W2ReB2 [P4/mbm, #127] (without spin polarization) was studied in DFT-r2SCAN, where its bulk modulus equals 366 GPa.
Within DFT-r2SCAN, RbMnBrCl3 [R3, #146] is found to have a maximum atomic magnetic moment μ_max of 3.64 μ_B, a saturation magnetization of 0.26 T and an E(lowest non-FM order) − E(FM) of 21 meV per magnetic atom.
titanium oxydifluoride (TiOF2) [P3121, #152] was studied in DFT-PBE, where its theoretical energy gap equals 2.99 eV. In the lab, TiOF2 (cubic, Pm-3m) shows a band gap of 2.97 eV (powder, UV-Vis diffuse reflectance).
Within r2SCAN+U, PbFeO3 [P4mm, #99] is found to have a volume per atom of 13.0 Å³/atom.
Sc2TcO5 [P1, #1] was studied in DFT-r2SCAN, where its maximum atomic magnetic moment μ_max equals 1.66 μ_B, its saturation magnetization equals 0.00 T and its E(lowest non-FM order) − E(FM) equals -39 meV per magnetic atom.
lithium calcium orthosilicate (Li2CaSiO4) [I-42m, #121] was studied in an optimally tuned hybrid (PBE-based), where its theoretical optimally tuned hybrid-functional separation between the lowest direct gap and the fundamental gap equals 0.49 eV, its tuned percentage of short-range HF exchange equals 34.4 % and its spread of the Wannier function used for tuning equals 1.01 Å².
Within DFT-r2SCAN, KTi4C2O3 [R-3m, #166] is found to have a theoretical energy gap of 0.00 eV.
KCr3O8 [C2/m, #12] was studied in a test of r2SCAN+U's magnetic order (no splitting calculated), where its HSE06-calculated average altermagnetic (AM) splitting of opposite-spin bands equals 0.000 eV.
MgAl3TiN5 [R3m, #160] was studied in DFT-HSE06, where its volume per atom equals 10.2 Å³/atom.
Within r2SCAN+U, Li5Al3V2O10 [C2/m] is found to have a maximum atomic magnetic moment μ_max of 1.52 μ_B and an E(lowest non-FM order) − E(FM) of -2 meV per magnetic atom.
CsBiS2 [R-3m, #166] was studied in DFT-HSE06, where its theoretical energy gap equals 1.96 eV. In the lab, CsBiS2 (γ) shows a band gap of 1.1 eV.
CsLi3Te2 [P-3m1] was studied in DFT-r2SCAN, where its net magnetization equals 0.00 Bohr magnetons per atom.
Within r2SCAN+U, LiMn2O2(PO4) [P-1, #2] is found to have an E_f of -2.28 eV atom⁻¹.
VReBr6 [R3] was studied in r2SCAN+U, where its theoretical direct gap E_g^dir equals 1.20 eV.
CoScF6 [C2, #5] was studied in r2SCAN+U, where its maximum atomic magnetic moment μ_max equals 3.13 μ_B, its saturation magnetization equals 0.00 T and its E(lowest non-FM order) − E(FM) equals -70 meV per magnetic atom.
CrMoO3 [R3c, #161] was studied in DFT-r2SCAN, where its volume per atom equals 10.6 Å³/atom.
Within DFT-PBE, BiCdS2Cl [Pnma, #62] is found to have a density of 5.62 g/cm³, an energy relative to competing phases of 12 meV atom⁻¹ and a cohesive energy E_c of 2.82 eV atom⁻¹.
ZnHfO3 [R3c] was studied in DFT-r2SCAN, where its E_f equals -2.87 eV atom⁻¹.
BaCu2As2 [I4/mmm] was studied in DFT-PBE, where its density equals 6.57 g/cm³, its energy relative to competing phases equals 2 meV atom⁻¹, its cohesive energy E_c equals 3.50 eV atom⁻¹ and its Fermi-level density of states equals 0.48 per eV per atom.
EuPt2 [Fd-3m] was studied in DFT-r2SCAN, where its net magnetization equals 2.34 Bohr magnetons per atom. When it is measured, the net moment is 2.33 μB/atom (by magnetisation measurements, on a single crystal).
Within DFT-PBE, CaPtGa [Pnma, #62] is found to have an E_f of -0.91 eV atom⁻¹.
Within r2SCAN+U, ZnFeO3 [R3, #146] is found to have a theoretical direct gap E_g^dir of 0.28 eV.
Within DFT-r2SCAN, GdScTl [P63/mmc, #194] is found to have an E_f of -0.34 eV atom⁻¹.
Na2RaSiO4 [P21, #4] was studied in DFT-r2SCAN, where its E_f equals -2.62 eV atom⁻¹.
Within DFT-HSE06, CaNb2O4 [Pc, #7] is found to have a theoretical energy gap of 2.16 eV.
Within DFT-r2SCAN, Ba4Mn3N6 [Pbcn, #60] is found to have a maximum atomic magnetic moment μ_max of 3.14 μ_B and a saturation magnetization of 0.00 T.
Within DFT-r2SCAN, LiV2O4 [C2/m, #12] is found to have a volume per atom of 10.1 Å³/atom. In the lab, LiV2O4 (Fd-3m) shows a volume of 10.00 Å³/atom (295 K, diffraction).
Within TASK, Ra2YNbO6 [Fm-3m, #225] is found to have a theoretical TASK lowest direct band gap minus fundamental band gap of 0.02 eV.
Within HSEsol, BaErCuSe3 [Cmcm] is found to have a volume per atom of 24.6 Å³/atom.
Within DFT-r2SCAN, UO3 [P2/m] is found to have a volume per atom of 18.9 Å³/atom. Experiment gives UO3 (Pm-3m) a volume of 17.82 Å³/atom (diffraction).
Na2CdGeSe4 [Pc, #7] was studied in r2SCAN+rVV10, where its volume per atom equals 28.3 Å³/atom.
Within G0W0 with the Bethe-Salpeter equation (from r2SCAN), LiAl(SO4)2 [C2/m] (remark: estimated for the indirect exciton, with the direct one at 8.77 eV) is found to have a theoretical optical bandgap at the G0W0/BSE level of 8.52 eV.